DFT results

Q: What does DFT (PBEsol) give for In3P2As (P-4m2) (P-4m2 order with 44% unlike pairs)?
A: The V/N is 26.2 Å3/atom.

Q: What does r2SCAN meta-GGA give for ordered Ba2.5Sr1.5CaZn (I4mm) (I4mm ordering, 53% unlike pairs)?
A: The formation energy is -0.04 eV atom⁻¹.

Q: What does r2SCAN+D4 give for C10H24Cu2N4O8 (P-1) (2 GPa) (remark: not the ground state; doubtful)?
A: The electron effective mass is 4.76 mₑ.

Q: What does PET-OMAD-S+D3(BJ) (machine-learned potential) give for C8H6I4 (P-1) (4.5 GPa)?
A: The softest optical mode frequency at q = 0 (negative if unstable) is 45.69 cm⁻¹.

Task: estimate the PET-OMat-S (machine-learned potential) result for Y3Ge7 (Cmmm) (remark: without LO-TO splitting).
Answer: top zone-centre optical mode 211 cm⁻¹

Q: What does GAM give for ordered Ta0.2Nb0.8Mo (P4/mmm)?
A: The V/N is 16.9 Å3/atom.

Task: estimate the HSE06 hybrid DFT result for Ta2TiGe (Cmcm).
Answer: mean density of states in a window of roughly ±0.2 eV centred on EF 0.505 states/eV per atom

Task: estimate the DFT (PBEsol) result for EuFCl (P4/nmm) (+1% [001] uniaxial strain).
Answer: V/N 18.6 Å3/atom

Experimentally, Ni0.5Pt0.5 (alloy, Fm-3m) has an ordered moment of 0.28 μB (for Ni, magnetic diffuse neutron scattering).
Task: estimate the r2SCAN meta-GGA result for PtNi (R-3m) (ferromagnetic order).
Answer: mean density of states in a window of roughly ±0.4 eV centred on EF 0.737 states/eV per atom, spin polarisation in the vicinity of the Fermi level -51.96 % and max. atomic spin moment ms 0.934 Bohr magnetons

Task: estimate the r2SCAN+D3(BJ) result for Ga7AlSe5S3 (P3m1) (+2.25% biaxial strain in the (0001) plane).
Answer: V/N 24.1 Å3/atom

Task: estimate the HSE06 hybrid DFT result for Hf3AlC (Cmcm) (remark: doubtful: it includes the strain energy of another functional's geometry).
Answer: formation energy -0.69 eV atom⁻¹

Task: estimate the r2SCAN0 result for FrK2AgAu2P2 (C2/m).
Answer: calculated minimum direct band gap 2.257 eV and median photon energy of the optical transitions 5.129 eV